Relaxed structures from a DFT study of interstitial Ar in MoO3 (Pnma)

They can include metastable forms and reference structures, such as a clean host or a free molecule. Learned potentials proposed many of the starting structures, and made any amorphous part.

A periodic cell (ArMo32O96, charge +2), relaxed in DD-RSH-CAM with forces of up to 0.26 eV/Å left:
129
Lattice="0 7.3568 -7.8071 0 -7.3568 -7.8071 -13.7642 0 0" pbc="T T T"
Mo -5.418 0.915 -13.961
O -3.793 0.914 -13.777
O -1.278 -0.942 -13.744
O -12.532 0.91 -13.739
O -5.915 -0.927 -13.644
O -7.698 0.916 -13.558
O -9.745 -1.081 -13.378
Mo -8.12 -0.955 -13.226
Mo -1.45 -0.926 -12.042
Mo -1.451 2.75 -12.042
O -3.059 -0.91 -11.828
O -0.893 0.912 -11.771
O -3.06 2.734 -11.832
O -5.585 -2.757 -11.747
O -0.935 -2.762 -11.722
O -12.9 -0.908 -11.728
O -10.807 0.913 -11.651
O -5.606 0.916 -11.75
O -12.9 2.731 -11.727
O -10.809 -2.798 -11.56
O -7.918 -0.928 -11.544
O -7.909 2.759 -11.542
Mo -12.422 -2.764 -11.387
Mo -12.413 0.912 -11.414
Mo -5.407 -2.753 -10.061
Mo -5.41 0.915 -10.061
Mo -5.406 4.583 -10.06
O -3.782 -2.75 -9.858
O -3.785 0.913 -9.883
O -3.781 4.579 -9.855
O -1.303 -4.598 -9.785
O -1.246 -0.893 -9.828
O -1.25 2.715 -9.829
O -5.916 -4.596 -9.747
O -12.635 -2.766 -9.693
O -7.645 -2.753 -9.69
O -5.91 -0.919 -9.73
O -12.564 0.91 -9.686
O -7.673 0.915 -9.671
O -5.908 2.749 -9.727
O -12.639 4.591 -9.693
O -7.642 4.584 -9.688
O -9.758 -4.57 -9.598
O -9.793 -0.928 -9.606
O -9.791 2.76 -9.608
Mo -8.137 -4.586 -9.368
Mo -8.171 -0.923 -9.37
Mo -8.17 2.754 -9.369
Mo -1.533 -4.497 -8.106
Mo -1.487 -0.88 -8.14
Mo -1.49 2.703 -8.141
Mo -1.532 6.321 -8.108
O -3.101 -0.867 -7.966
O -3.103 2.69 -7.965
O -3.146 -4.557 -7.922
O -3.145 6.388 -7.921
O -5.618 -6.442 -7.838
O -0.961 -6.444 -7.774
O -13.034 -4.589 -7.787
O -5.587 -2.757 -7.844
O -0.984 -2.713 -7.82
O -12.867 -0.897 -7.811
O -5.589 0.914 -7.847
O -0.909 0.912 -7.811
O -12.869 2.722 -7.814
O -0.988 4.535 -7.821
O -5.588 4.591 -7.843
O -13.045 6.41 -7.783
O -7.984 -4.577 -7.674
O -10.807 -2.834 -7.678
O -8.013 -0.935 -7.678
Mo -12.348 0.914 -7.665
O -10.733 0.917 -7.728
O -8.014 2.766 -7.677
O -10.812 4.666 -7.681
O -7.982 6.41 -7.673
Mo -12.826 -6.443 -7.588
Mo -12.419 -2.754 -7.499
Mo -12.423 4.582 -7.499
Ar -10.105 -6.432 -7.281
Mo -5.407 -2.75 -6.157
Mo -5.404 0.915 -6.159
Mo -5.409 4.581 -6.157
O -3.782 -2.744 -5.951
O -3.78 0.915 -5.959
O -3.784 4.572 -5.95
O -1.275 -4.592 -5.938
O -1.271 -0.919 -5.925
O -1.27 2.743 -5.925
O -5.913 -4.598 -5.839
O -12.617 -2.758 -5.812
O -7.623 -2.744 -5.767
O -5.912 -0.915 -5.838
O -12.576 0.914 -5.845
O -7.673 0.915 -5.798
O -5.914 2.746 -5.84
O -12.618 4.577 -5.811
O -7.627 4.575 -5.768
O -9.801 -0.92 -5.68
O -9.803 2.746 -5.679
O -9.742 -4.439 -5.562
Mo -8.175 -0.915 -5.471
Mo -8.176 2.745 -5.472
Mo -8.116 -4.57 -5.416
Mo -1.466 -0.935 -4.233
Mo -1.464 2.759 -4.233
O -3.076 -0.92 -4.024
Mo -12.448 0.912 -3.996
O -3.075 2.748 -4.024
O -5.582 -2.77 -3.939
O -0.938 -2.772 -3.916
O -12.928 -0.93 -3.938
O -5.59 0.916 -3.941
O -0.92 0.912 -3.926
O -12.927 2.752 -3.934
O -7.992 -0.912 -3.786
O -10.848 0.91 -3.754
O -7.992 2.742 -3.787
O -10.81 -2.731 -3.749
Mo -12.423 -2.769 -3.58
Mo -5.42 0.916 -2.253
O -1.304 -0.935 -1.979
O -12.826 0.907 -2.028
O -3.798 0.916 -2.033
O -5.914 -0.929 -1.941
O -7.656 0.915 -1.862
O -9.756 -0.961 -1.79
Mo -8.135 -0.939 -1.56
O -11.698 0.899 -1.254

A periodic cell (ArMo32O96, charge +1, net moment 1 μB), relaxed in DD-RSH-CAM with forces of up to 0.20 eV/Å left:
129
Lattice="0 7.3568 -7.8071 0 -7.3568 -7.8071 -13.7642 0 0" pbc="T T T"
Mo -5.527 0.931 -13.995
O -3.91 0.979 -13.799
O -6.013 -0.929 -13.681
O -1.001 -0.888 -13.717
O -7.776 0.908 -13.597
O -12.448 0.959 -13.576
O -9.908 -0.903 -13.517
Mo -8.295 -0.928 -13.3
Mo -1.289 2.791 -12.053
O -2.923 -0.934 -11.958
Mo -1.293 -0.894 -12.045
O -5.706 -2.768 -11.822
O -2.91 2.781 -11.832
O -0.79 -2.732 -11.71
O -12.798 -0.888 -11.662
O -5.623 0.933 -11.727
O -0.801 0.955 -11.733
O -12.821 2.795 -11.684
O -10.673 -2.741 -11.594
O -8.13 -0.955 -11.605
O -8.311 2.759 -11.632
O -10.678 0.925 -11.55
Mo -12.289 -2.731 -11.365
Mo -12.303 0.947 -11.366
Mo -5.525 -2.772 -10.129
Mo -5.344 0.848 -10.054
Mo -5.893 4.389 -9.998
Ar -3.445 5.063 -9.964
O -3.909 -2.703 -9.923
O -3.748 0.584 -9.939
O -6.548 2.617 -9.865
O -5.978 -4.628 -9.817
O -1.103 -4.583 -9.835
O -7.733 -2.794 -9.755
O -6.056 -0.899 -9.795
O -1.171 -0.883 -9.847
O -1.123 2.807 -9.825
O -12.458 -2.742 -9.673
O -8.22 0.847 -9.703
O -12.5 0.962 -9.679
O -4.674 2.939 -9.724
O -12.47 4.639 -9.679
O -7.804 4.555 -9.741
O -9.887 -4.57 -9.611
O -10.004 -1.173 -9.569
O -10.169 2.885 -9.64
Mo -8.268 -4.595 -9.423
Mo -8.394 -0.999 -9.413
Mo -8.567 2.627 -9.399
Mo -1.297 -4.558 -8.146
Mo -1.283 -0.891 -8.148
Mo -1.25 2.793 -8.127
Mo -1.226 6.507 -8.1
O -2.92 -4.57 -7.957
O -5.714 -6.448 -7.876
O -5.67 -2.781 -7.915
O -2.891 -0.917 -7.858
O -5.708 0.939 -7.941
O -2.867 2.805 -7.876
O -5.685 4.588 -7.915
O -0.749 -6.375 -7.8
O -12.781 -4.562 -7.774
O -0.784 -2.73 -7.849
O -12.793 -0.893 -7.81
O -0.77 0.948 -7.836
O -12.788 2.788 -7.769
O -0.757 4.638 -7.834
O -12.791 6.482 -7.779
O -2.835 6.516 -7.786
O -10.652 -6.429 -7.684
O -8.062 -4.609 -7.737
O -8.13 -0.991 -7.727
O -10.665 0.921 -7.706
O -8.313 2.759 -7.725
O -8.112 6.432 -7.735
O -10.667 -2.753 -7.611
O -10.667 4.648 -7.642
Mo -12.27 -6.393 -7.459
Mo -12.29 -2.731 -7.457
Mo -12.286 0.937 -7.472
Mo -12.289 4.632 -7.457
Mo -5.57 -2.768 -6.23
Mo -5.543 0.925 -6.227
Mo -5.524 4.6 -6.19
O -0.983 -0.885 -5.974
O -3.931 0.959 -6.024
O -3.911 4.582 -5.995
O -6.06 -4.596 -5.852
O -1.124 -4.547 -5.936
O -3.968 -2.77 -5.912
O -6.034 -0.921 -5.903
O -7.793 0.92 -5.853
O -6.044 2.758 -5.913
O -1.089 2.798 -5.917
O -9.933 -4.611 -5.831
O -7.769 -2.767 -5.797
O -12.518 -2.715 -5.772
O -12.444 0.937 -5.783
O -12.489 4.638 -5.771
O -7.789 4.594 -5.836
O -9.919 -0.903 -5.716
O -9.943 2.762 -5.653
Mo -8.334 -4.608 -5.518
Mo -8.302 -0.914 -5.521
Mo -8.32 2.761 -5.511
Mo -1.231 -0.853 -4.3
O -2.861 -0.744 -4.202
Mo -1.288 2.797 -4.23
O -5.699 0.876 -3.994
O -2.91 2.755 -4.032
O -0.819 -2.705 -3.918
O -12.798 -0.88 -3.863
O -0.739 0.963 -3.936
O -12.783 2.792 -3.88
O -5.752 -2.827 -3.837
O -10.688 -2.724 -3.802
O -8.107 -0.923 -3.829
O -10.656 0.939 -3.752
O -8.081 2.741 -3.829
Mo -12.302 -2.727 -3.563
Mo -12.278 0.96 -3.551
Mo -5.533 0.857 -2.302
O -3.918 0.801 -2.081
O -6.078 -1.001 -1.973
O -1.145 -0.846 -1.996
O -7.776 0.912 -1.936
O -12.468 0.963 -1.864
O -9.915 -0.923 -1.826
Mo -8.299 -0.88 -1.613

A periodic cell (ArMo32O96), relaxed in DD-RSH-CAM with forces of up to 0.16 eV/Å left:
129
Lattice="0 7.3568 -7.8071 0 -7.3568 -7.8071 -13.7642 0 0" pbc="T T T"
Mo -5.42 0.962 -13.988
O -1.271 -0.982 -13.75
O -3.801 0.946 -13.756
O -5.92 -0.867 -13.651
O -9.78 -0.901 -13.619
O -7.67 0.975 -13.622
O -12.612 0.967 -13.548
Mo -8.177 -0.868 -13.318
Mo -1.536 -0.984 -12.063
Mo -1.745 2.649 -12.105
O -3.137 -1.245 -11.9
O -5.586 -2.718 -11.791
O -1.525 0.848 -11.795
O -5.632 0.983 -11.784
O -3.334 2.966 -11.792
O -0.861 -2.787 -11.722
O -12.986 -0.86 -11.685
O -10.84 -2.668 -11.579
O -8.068 -0.861 -11.618
O -10.641 0.616 -11.56
O -13.602 2.511 -11.57
O -8.039 2.833 -11.629
O -11.516 2.925 -11.629
Mo -12.234 0.931 -11.418
Mo -12.457 -2.736 -11.346
Mo -5.421 -2.707 -10.098
Mo -5.428 0.971 -10.097
Mo -5.429 4.656 -10.091
O -3.808 -2.72 -9.859
O -1.272 -0.94 -9.864
O -3.807 0.931 -9.915
O -1.21 -4.61 -9.831
O -5.91 -4.542 -9.78
O -7.684 -2.709 -9.758
O -5.931 -0.863 -9.8
O -5.939 2.819 -9.784
O -1.525 2.773 -9.803
O -12.682 4.492 -9.832
O -3.821 4.675 -9.836
O -12.499 0.934 -9.737
O -7.697 0.981 -9.731
O -7.714 4.681 -9.737
O -9.803 -4.573 -9.628
O -12.607 -2.739 -9.647
O -9.805 2.802 -9.576
O -9.818 -0.913 -9.509
Mo -8.182 -4.535 -9.428
Mo -8.189 -0.867 -9.424
Mo -8.184 2.819 -9.407
Mo -1.471 -4.586 -8.154
Mo -1.43 -0.913 -8.17
Mo -1.492 2.76 -8.125
Mo -1.44 6.453 -8.138
O -3.1 -4.582 -8.042
O -5.577 -6.39 -7.872
O -5.633 -2.702 -7.885
O -3.045 -0.888 -7.947
O -0.914 0.914 -7.874
O -5.566 0.984 -7.887
O -0.921 4.599 -7.857
O -5.656 4.666 -7.883
O -3.061 6.479 -7.947
O -0.937 -6.421 -7.811
O -12.951 -4.581 -7.759
O -0.932 -2.753 -7.835
O -12.914 -0.925 -7.776
O -7.893 -0.866 -7.753
O -3.089 2.747 -7.777
O -12.969 2.763 -7.822
O -10.866 4.608 -7.772
O -12.939 6.451 -7.769
O -7.985 -4.532 -7.74
O -10.816 -2.757 -7.665
O -10.806 0.992 -7.668
O -7.98 2.838 -7.719
O -7.855 6.498 -7.675
O -10.828 -6.374 -7.643
Mo -12.444 -6.417 -7.454
Mo -12.431 -2.75 -7.466
Mo -12.427 0.944 -7.481
Mo -12.474 4.598 -7.473
Mo -5.42 -2.705 -6.2
Mo -5.39 0.985 -6.195
Mo -5.414 4.648 -6.199
O -3.792 4.623 -6.06
O -1.507 -4.587 -5.98
O -3.798 -2.687 -6.032
O -3.776 0.924 -5.96
O -5.923 -4.545 -5.878
O -5.918 -0.853 -5.884
O -1.215 -0.926 -5.95
O -9.715 -0.793 -5.879
O -7.627 1.008 -5.867
O -1.182 2.748 -5.924
O -5.896 2.818 -5.876
O -9.769 -4.525 -5.788
O -7.656 -2.695 -5.818
O -12.615 0.93 -5.796
O -12.58 4.587 -5.789
O -7.674 4.65 -5.806
O -12.583 -2.804 -5.738
O -9.803 2.804 -5.716
Mo -8.111 -0.822 -5.558
Mo -8.159 -4.536 -5.522
Mo -8.183 2.821 -5.517
Mo -1.358 -0.925 -4.258
Mo -1.371 2.754 -4.237
O -0.922 -2.836 -3.957
O -5.595 -2.681 -3.977
O -2.977 -0.952 -4.016
O -5.597 0.983 -3.988
O -2.994 2.792 -4.036
O -12.965 -0.974 -3.865
O -8.017 -0.8 -3.856
O -0.894 0.907 -3.926
O -10.83 0.822 -3.777
O -12.895 2.751 -3.839
O -7.996 2.793 -3.825
Mo -12.731 -3.174 -3.673
Ar -10.33 -2.162 -3.68
Mo -12.449 0.829 -3.542
Mo -5.404 0.982 -2.3
O -3.784 0.949 -2.104
O -5.927 -0.852 -1.981
O -1.237 -0.922 -2.014
O -7.628 0.991 -1.911
O -12.606 0.898 -1.842
O -9.744 -0.693 -1.614
Mo -8.118 -0.825 -1.541

A periodic cell (ArMo32O96, charge -1, net moment 1 μB), relaxed in DD-RSH-CAM with forces of up to 0.12 eV/Å left:
129
Lattice="0 7.3568 -7.8071 0 -7.3568 -7.8071 -13.7642 0 0" pbc="T T T"
Mo -5.412 0.965 -13.988
O -3.796 0.946 -13.757
O -1.297 -0.995 -13.748
O -5.91 -0.867 -13.654
O -9.768 -0.912 -13.62
O -7.659 0.974 -13.625
O -12.612 0.87 -13.521
Mo -8.168 -0.868 -13.322
Mo -1.549 -0.978 -12.062
Mo -1.759 2.664 -12.099
O -3.151 -1.26 -11.883
O -5.575 -2.718 -11.789
O -1.578 0.845 -11.796
O -5.627 0.98 -11.781
O -3.355 2.966 -11.779
O -0.875 -2.779 -11.708
O -13.02 -0.897 -11.674
O -10.87 -2.676 -11.609
O -8.05 -0.865 -11.618
O -13.613 2.445 -11.615
O -11.486 2.792 -11.64
O -8.021 2.829 -11.627
O -10.614 0.518 -11.546
Mo -12.2 0.903 -11.422
Mo -12.483 -2.726 -11.334
Mo -5.412 -2.705 -10.094
Mo -5.419 0.972 -10.093
Mo -5.422 4.658 -10.088
O -12.658 4.532 -9.967
O -1.274 -0.932 -9.853
O -3.8 0.928 -9.911
O -1.199 -4.598 -9.818
O -5.904 -4.541 -9.778
O -7.672 -2.708 -9.757
O -3.803 -2.717 -9.845
O -5.92 -0.864 -9.796
O -5.928 2.819 -9.78
O -1.536 2.761 -9.82
O -3.815 4.68 -9.836
O -12.506 0.895 -9.749
O -7.689 0.979 -9.729
O -7.708 4.681 -9.738
O -9.795 -4.559 -9.624
O -12.575 -2.731 -9.612
O -9.795 2.792 -9.578
O -9.807 -0.931 -9.505
Mo -8.176 -4.534 -9.427
Mo -8.182 -0.869 -9.424
Mo -8.178 2.818 -9.41
Mo -1.408 -0.91 -8.156
Mo -1.457 -4.58 -8.142
Mo -1.499 2.766 -8.141
Mo -1.451 6.459 -8.145
O -3.091 -4.569 -8.043
O -5.573 -6.386 -7.872
O -5.629 -2.7 -7.879
O -3.027 -0.888 -7.921
O -0.933 0.935 -7.865
O -5.556 0.984 -7.885
O -13.002 2.775 -7.874
O -0.938 4.603 -7.884
O -5.648 4.668 -7.883
O -3.078 6.473 -7.948
O -0.967 -6.429 -7.8
O -0.925 -2.748 -7.827
O -7.886 -0.866 -7.75
O -3.101 2.757 -7.788
O -10.877 4.616 -7.834
O -12.978 6.45 -7.797
O -12.987 -4.633 -7.657
O -7.974 -4.53 -7.738
O -12.951 -0.856 -7.712
O -10.823 0.992 -7.671
O -7.972 2.838 -7.719
O -7.86 6.498 -7.681
O -10.836 -6.385 -7.626
O -10.749 -2.762 -7.622
Mo -12.367 -2.744 -7.543
Mo -12.448 0.955 -7.46
Mo -12.49 4.603 -7.533
Mo -12.457 -6.419 -7.435
Mo -5.412 -2.701 -6.193
Mo -5.379 0.988 -6.191
Mo -5.402 4.651 -6.198
O -3.782 4.629 -6.062
O -1.549 -4.596 -5.974
O -3.792 -2.681 -6.027
O -3.767 0.93 -5.952
O -5.912 -4.543 -5.876
O -5.91 -0.85 -5.882
O -1.222 -0.913 -5.94
O -9.708 -0.766 -5.877
O -7.616 1.012 -5.864
O -5.885 2.82 -5.876
O -1.209 2.775 -5.931
O -9.757 -4.549 -5.781
O -7.658 -2.692 -5.816
O -12.618 1.029 -5.776
O -12.586 4.582 -5.849
O -7.663 4.65 -5.808
O -9.794 2.813 -5.722
O -12.57 -2.81 -5.613
Mo -8.108 -0.817 -5.555
Mo -8.15 -4.536 -5.522
Mo -8.178 2.824 -5.519
Mo -1.341 -0.937 -4.252
Mo -1.386 2.758 -4.243
O -0.943 -2.853 -3.972
O -5.594 -2.676 -3.975
O -2.964 -0.945 -3.997
O -5.592 0.985 -3.986
O -3.012 2.809 -4.02
O -13.004 -0.863 -3.859
O -8.01 -0.798 -3.852
O -0.929 0.939 -3.924
Mo -12.706 -3.269 -3.814
O -10.839 0.851 -3.764
O -12.938 2.792 -3.826
O -7.993 2.797 -3.825
Ar -10.323 -2.202 -3.708
Mo -12.464 0.858 -3.525
Mo -5.396 0.984 -2.297
O -3.778 0.956 -2.102
O -5.919 -0.85 -1.98
O -1.254 -0.912 -2.018
O -7.625 0.993 -1.91
O -12.62 0.942 -1.819
Mo -8.12 -0.826 -1.551
O -9.742 -0.698 -1.633

A periodic cell (ArMo32O96, charge -2), relaxed in DD-RSH-CAM with forces of up to 0.13 eV/Å left:
129
Lattice="0 7.3568 -7.8071 0 -7.3568 -7.8071 -13.7642 0 0" pbc="T T T"
Mo -5.413 0.963 -13.985
O -3.799 0.936 -13.754
O -1.289 -0.987 -13.733
O -5.912 -0.869 -13.652
O -9.769 -0.916 -13.624
O -7.66 0.973 -13.625
O -12.574 0.865 -13.538
Mo -8.171 -0.869 -13.322
Mo -1.77 2.67 -12.09
Mo -1.524 -0.974 -12.046
O -3.126 -1.284 -11.86
O -5.572 -2.717 -11.787
O -1.619 0.852 -11.79
O -5.627 0.977 -11.779
O -3.372 2.961 -11.759
O -0.86 -2.785 -11.709
O -11.481 2.774 -11.68
O -10.827 -2.691 -11.604
O -8.054 -0.868 -11.619
O -13.062 -0.839 -11.631
O -13.627 2.429 -11.647
O -8.026 2.825 -11.626
O -10.626 0.485 -11.533
Mo -12.447 -2.727 -11.398
Mo -12.214 0.89 -11.427
Mo -5.411 -2.707 -10.09
Mo -5.416 0.971 -10.09
Mo -5.419 4.656 -10.085
O -12.641 4.53 -10.005
O -3.799 0.921 -9.908
O -1.211 -4.6 -9.797
O -5.901 -4.543 -9.776
O -7.668 -2.709 -9.755
O -3.806 -2.719 -9.834
O -5.92 -0.864 -9.793
O -1.282 -0.935 -9.839
O -5.923 2.818 -9.779
O -1.529 2.777 -9.824
O -3.815 4.687 -9.833
O -12.508 0.948 -9.735
O -7.694 0.979 -9.73
O -7.706 4.679 -9.741
O -9.792 -4.562 -9.621
O -12.533 -2.738 -9.596
O -9.8 2.805 -9.577
O -9.803 -0.937 -9.499
Mo -8.175 -4.535 -9.426
Mo -8.181 -0.87 -9.422
Mo -8.185 2.818 -9.414
Mo -1.472 -4.58 -8.126
Mo -1.414 -0.906 -8.144
Mo -1.493 2.773 -8.143
Mo -1.44 6.467 -8.136
O -3.111 -4.581 -8.036
O -5.575 -6.388 -7.87
O -5.629 -2.701 -7.874
O -3.039 -0.875 -7.914
O -0.955 0.947 -7.869
O -5.556 0.985 -7.883
O -13.014 2.794 -7.851
O -0.942 4.607 -7.872
O -5.646 4.666 -7.88
O -3.071 6.475 -7.926
O -0.977 -6.424 -7.786
O -0.955 -2.75 -7.823
O -3.1 2.77 -7.794
O -10.879 4.624 -7.812
O -12.99 6.434 -7.766
O -12.97 -4.633 -7.661
O -7.968 -4.531 -7.736
Mo -12.357 -2.739 -7.703
O -7.88 -0.864 -7.747
O -12.969 -0.84 -7.734
O -10.805 0.986 -7.686
O -7.97 2.838 -7.723
O -7.866 6.497 -7.687
O -10.805 -6.365 -7.644
O -10.735 -2.738 -7.626
Mo -12.431 -6.395 -7.465
Mo -12.437 0.951 -7.501
Mo -12.492 4.613 -7.512
Mo -5.409 -2.701 -6.188
Mo -5.373 0.99 -6.189
Mo -5.398 4.65 -6.194
O -3.781 4.629 -6.058
O -1.579 -4.595 -5.969
O -3.79 -2.683 -6.023
O -3.763 0.938 -5.952
O -5.911 -4.544 -5.872
O -1.237 -0.911 -5.949
O -5.903 -0.849 -5.878
O -9.703 -0.748 -5.87
O -7.61 1.014 -5.864
O -5.88 2.821 -5.872
O -1.221 2.779 -5.928
O -9.753 -4.547 -5.791
O -7.657 -2.69 -5.813
O -12.613 1.023 -5.809
O -12.579 4.576 -5.807
O -7.663 4.649 -5.811
O -9.792 2.807 -5.725
O -12.577 -2.831 -5.633
Mo -8.106 -0.814 -5.553
Mo -8.151 -4.536 -5.523
Mo -8.177 2.823 -5.521
Mo -1.339 -0.942 -4.258
Mo -1.378 2.758 -4.239
O -0.962 -2.852 -3.984
O -5.594 -2.676 -3.974
O -2.966 -0.944 -3.986
O -5.587 0.985 -3.985
O -3.006 2.825 -3.998
Mo -12.701 -3.29 -3.87
O -13.04 -0.847 -3.873
O -0.965 0.935 -3.925
O -7.998 -0.792 -3.849
O -10.843 0.856 -3.757
O -12.968 2.724 -3.777
O -7.992 2.799 -3.825
Ar -10.294 -2.224 -3.723
Mo -12.473 0.87 -3.52
Mo -5.393 0.981 -2.294
O -3.778 0.947 -2.097
O -5.919 -0.852 -1.977
O -1.259 -0.906 -2.008
O -7.626 0.993 -1.911
O -12.619 0.901 -1.795
Mo -8.125 -0.827 -1.558
O -9.745 -0.706 -1.642

A periodic cell (ArMo32O96), relaxed in DD-RSH-CAM with forces of up to 0.21 eV/Å left:
129
Lattice="0 7.3568 -7.8071 0 -7.3568 -7.8071 -13.7642 0 0" pbc="T T T"
Mo -5.546 0.944 -13.989
O -3.926 0.991 -13.799
O -6.034 -0.926 -13.695
O -1.011 -0.865 -13.715
O -7.795 0.912 -13.596
O -12.446 0.982 -13.582
O -9.929 -0.889 -13.525
Mo -8.314 -0.914 -13.3
Mo -1.303 2.821 -12.062
O -2.934 -0.912 -11.957
Mo -1.307 -0.867 -12.043
O -2.923 2.805 -11.892
O -5.725 -2.738 -11.823
O -0.8 -2.707 -11.711
O -12.811 -0.863 -11.668
O -5.621 0.929 -11.732
O -0.814 0.983 -11.739
O -12.82 2.818 -11.689
O -8.408 2.77 -11.668
O -10.69 -2.72 -11.611
O -8.158 -0.942 -11.605
O -10.688 0.933 -11.554
Mo -12.302 -2.706 -11.372
Mo -12.309 0.972 -11.373
Mo -5.574 -2.74 -10.125
Mo -5.358 0.921 -10.051
Mo -5.844 4.183 -9.989
Ar -3.451 5.209 -9.977
O -3.957 -2.671 -9.892
O -1.184 -0.86 -9.852
O -3.763 0.611 -9.908
O -6.72 2.507 -9.899
O -6.015 -4.607 -9.826
O -1.115 -4.563 -9.838
O -6.106 -0.866 -9.785
O -1.156 2.833 -9.84
O -4.634 2.922 -9.84
O -7.743 -2.788 -9.748
O -12.466 -2.719 -9.678
O -8.41 0.849 -9.673
O -12.514 0.986 -9.686
O -10.211 2.968 -9.677
O -7.804 4.517 -9.701
O -12.474 4.674 -9.685
O -9.877 -4.568 -9.628
O -10.022 -1.245 -9.569
Mo -8.254 -4.606 -9.426
Mo -8.42 -0.985 -9.406
Mo -8.623 2.653 -9.363
Mo -1.294 -0.866 -8.151
Mo -1.301 -4.535 -8.145
Mo -1.278 2.823 -8.141
Mo -1.23 6.537 -8.106
O -5.732 -6.425 -7.865
O -2.921 -4.552 -7.945
O -5.698 -2.773 -7.876
O -0.792 -2.705 -7.857
O -2.898 -0.898 -7.852
O -5.735 0.966 -7.923
O -2.888 2.832 -7.875
O -5.699 4.554 -7.925
O -0.743 -6.347 -7.795
O -12.777 -4.539 -7.785
O -12.801 -0.867 -7.82
O -0.787 0.977 -7.846
O -12.805 2.812 -7.783
O -0.773 4.664 -7.844
O -12.8 6.504 -7.779
O -2.833 6.568 -7.778
O -10.657 -6.434 -7.705
O -8.063 -4.61 -7.739
O -8.155 -0.984 -7.719
O -10.682 0.947 -7.714
O -8.389 2.766 -7.681
O -8.098 6.429 -7.71
O -10.674 -2.732 -7.602
O -10.68 4.67 -7.63
Mo -12.27 -6.371 -7.468
Mo -12.296 -2.708 -7.465
Mo -12.3 0.963 -7.482
Mo -12.302 4.652 -7.463
Mo -5.592 -2.758 -6.192
Mo -5.563 0.939 -6.21
Mo -5.547 4.607 -6.196
O -0.975 -0.858 -5.987
O -3.948 0.981 -6.024
O -3.933 4.599 -5.994
O -9.973 -4.61 -5.887
O -1.099 -4.518 -5.944
O -3.985 -2.748 -5.89
O -6.06 -0.905 -5.898
O -7.82 0.936 -5.852
O -6.07 2.777 -5.905
O -1.101 2.826 -5.923
O -6.088 -4.593 -5.84
O -7.801 -2.758 -5.806
O -12.537 -2.688 -5.78
O -12.457 0.966 -5.791
O -7.814 4.602 -5.828
O -12.514 4.657 -5.778
O -9.945 -0.88 -5.715
O -9.984 2.774 -5.617
Mo -8.375 -4.598 -5.54
Mo -8.323 -0.904 -5.526
Mo -8.355 2.769 -5.508
Mo -1.235 -0.823 -4.314
O -2.86 -0.692 -4.241
Mo -1.3 2.823 -4.235
O -5.722 0.897 -4.016
O -2.921 2.786 -4.037
O -0.831 -2.674 -3.926
O -12.808 -0.852 -3.872
O -0.745 0.993 -3.946
O -12.792 2.815 -3.884
O -5.8 -2.858 -3.831
O -10.703 -2.684 -3.828
O -8.119 -0.924 -3.842
O -8.091 2.747 -3.831
O -10.665 0.949 -3.75
Mo -12.312 -2.701 -3.572
Mo -12.285 0.983 -3.555
Mo -5.566 0.827 -2.316
O -3.948 0.827 -2.079
O -6.086 -0.968 -1.989
O -1.135 -0.799 -2
O -7.777 0.904 -1.93
O -12.478 0.985 -1.867
O -9.857 -0.955 -1.841
Mo -8.238 -0.93 -1.595
